First-principles data

| Formula | Space group | System | Method | Result | expt. |
|---|---|---|---|---|---|
| H2SO4 | C2/c | - | diffusion Monte Carlo on cohesion (with LDA's fixed nodes, against r2SCAN+rVV10) | change in cohesive energy on going from DFT to diffusion QMC -0.13 eV per atom | - |
| Pd3Cu3Al2 | Pn-3m | - | r2SCAN meta-GGA | formation energy -0.51 eV per atom | - |
| Pb2MnWO6 | R3 | - | r2SCAN+U | formation energy -1.88 eV per atom | - |
| LiSrN | P42/mmc | - | r2SCAN+rVV10 | mass per unit volume 3.37 g/cm^3; energy relative to competing phases -16 meV per atom; cohesion energy 3.43 eV per atom | - |
| Li2MnOSe | I4/mmm | transition: Néel | r2SCAN fit to orders, Monte Carlo | Néel temperature TN from a fit to the energies of magnetic orderings 127 K | - |
| vacancy-ordered double perovskite Cs2SnCl6 | - | - | optB86b-vdW | volume per atom 30.5 Å^3/atom | volume 30.78 Å³/atom (diffraction) |
| BiSeI | Pnma | - | HSE06+D3 | calculated lowest direct bandgap 2.17 eV; mass per unit volume 7.53 g/cm^3; energy relative to competing phases -32 meV per atom | density 7.16 g/cm³ (298 K, X-ray); BiSeI (Pnma): smallest direct gap 1.39 eV (film, room-temperature photoluminescence peak) |
| CsAuHg | Pnma | - | r2SCAN meta-GGA | total magnetic moment per atom 0.00 μB/atom | - |